[MS0] Al1 In1 Pt4 Y2, slab model of the (10-10) surface, about 8 Å thick, with Ni for the outermost Pt: calculated band gap E_g = 0.00 eV
[r²SCAN] In3 Sb2 (No. 164), (10-10) facet, 17.0 Å film: γ_surf = 0.36 J/m²
[LDA] Cu2 Ti3 (No. 139): DOS within ~0.2 eV of E_F = 1.091 states/eV per atom
[HSE06] Li1 Ru1 Zn1 Zr3 (No. 139): bulk modulus K = 113 GPa
[HSE06] Ag5 Al6 (No. 12): DOS within ~0.4 eV of E_F = 0.249 states/eV per atom
[PBEsol] Co1 Ni1 Ru1 (No. 12), (100) facet, 15.7 Å film: magnetic moment = 0.41 Bohr magnetons per atom
[HISS] Ga1 In1 S1 Te1 (No. 160), 2D sheet, 2 layers: calculated E_g^dir = 2.048 eV, hole effective mass m_h* harmonically averaged over directions = 3.615 mₑ
[HSEsol] Br1 H1 S1 Tl2, slab model of the (100) surface, about 12 Å thick (on the ordered crystal's own axes), with K for the outermost Tl: calculated band gap E_g = 2.66 eV
[r²SCAN+rVV10] Ge3Si2C (P3m1), (11-20) surface, 5.5 Å film (remark: doubtful: it includes the strain energy of another functional's geometry): γ_surf = 0.77 J/m²
[PBEsol] Al3 Co1 Ni1 Rh1 (No. 99), (110) facet, 6.2 Å film: DOS within ~0.2 eV of E_F = 0.491 states/eV per atom, spin polarisation near the Fermi level = -4.55 %, max. atomic spin moment m_s = 0.114 Bohr magnetons
[PBEsol] Ca1 Li2 Mg2 N6 Si2 Sr1 (No. 5): formation energy from the elements = -1.12 eV/atom
[rev-vdW-DF2] Ti4GaC2S (P-6m2), Ge substituting for Ga, 1 in 4: DOS within ~0.4 eV of E_F = 0.339 states/eV per atom
[HSE06] Pt1 Sr1 Zn1 (No. 62): DOS within ~0.4 eV of E_F = 0.293 states/eV per atom
[PET-OMat-S (machine-learned potential)] Sc5Si2Te2 (Cmce): VRH shear modulus G = 44.38 GPa, isotropic Young's modulus in the Voigt–Reuss–Hill (VRH) scheme = 109.8 GPa, isotropic Poisson ratio (VRH) = 0.238, speed of sound (longitudinal, polycrystalline) = 5.293 km/s, transverse elastic wave velocity in the polycrystal = 3.105 km/s, Debye temperature from elastic wave velocities = 368.6 K
[HSE06] NaBC (P63/mmc), (11-20) surface, 5.6 Å film: γ_surf = 1.49 J/m²
[PBEsol] Ge6 Ta2 W1 (No. 21), (001) facet, 6.7 Å film: work function = 4.28 eV
[r²SCAN] Mn2 Sb2 Sr1 (No. 164), Te replacing Sb, 1 in 12 (remark: doubtful): total spin moment m_s of the cell = 0.290 Bohr magnetons, max. atomic spin moment m_s = 4.414 Bohr magnetons
[HSE06] SrZn3Sb3 (R-3), neutral Zn-on-Sb antisite, 28-atom cell, from the pure elements (remark: doubtful: it includes the strain energy of another functional's geometry): energy of formation = 0.89 eV
[r²SCAN+D3(BJ)] InSbCl6 (P312), neutral Sb interstitial, 24-atom cell: maximum displacement of a host atom from its unrelaxed position = 1.786 Å
[HSE12s] Ga2 Mg6 Mn1, slab model of the (10-10) surface, about 14 Å thick (on the ordered crystal's own axes), with In for the outermost Ga (remark: doubtful): work function = 3.92 eV
[r²SCAN] Ti3 Zn8 Zr1 (No. 156), neutral missing Ti atom (next to 3 Ti, 12 Zn and 1 Zr), 36-atom cell: average outward breathing displacement of the defect's nearest neighbours = 0.004 Å, maximum displacement of a host atom from its unrelaxed position = 0.067 Å
[r²SCAN] La2 Sb1 (No. 62), (110) facet, 8.1 Å film: γ_surf = 0.76 J/m²
[r²SCAN+rVV10] manganese dioxide (No. 227), (001) facet, 8.0 Å film (remark: not the ground state): magnetic moment = 1.00 Bohr magnetons per atom
[HSE06] epsilon-indium monoselenide: calculated largest gap near E_F = 1.165 eV, calculated electronic gap between occupied and empty levels = 1.165 eV [experiment: band gap 1.31 eV (4 K, near-band-edge photoluminescence peak)]